Simulation summary

rVV10 run on trigonal TiCl2 (P-3m1) finished: magnetic moment = 0.11 μB per atom
optB88-vdW run on ScAlO3 (R32) finished: volume = 10.3 Å³ per atom; vs observed: ScAlO3 (Pnma): volume = 9.30 Å³/atom (diffraction)
PET-OMat-S (machine-learned potential) run on B3 AlP, -2% biaxial strain in the (110) plane finished: volume = 20.3 Å³ per atom
MACE-MPA-0 (machine-learned potential) run on antifluorite Rh2P finished: bulk modulus = 234 GPa
r2SCAN meta-GGA run on β-Sn3N4 (P6_3/m) (remark: without LO-TO splitting) finished: highest zone-center phonon = 777 cm⁻¹
r²SCAN+D3(BJ) run on orthorhombic TaMo3S6Se2 (Imm2) (remark: doubtful: it includes the strain energy of another functional's geometry) finished: formation energy = -1.04 eV per atom
MACE-MPA-0 (machine-learned potential) run on monoclinic IrNiGeSi (Pm) finished: volume = 14.0 Å³ per atom
DFT (PBEsol) run on MnCoAsCl (P3m1), at 4 GPa finished: magnetic moment = 0.62 μB per atom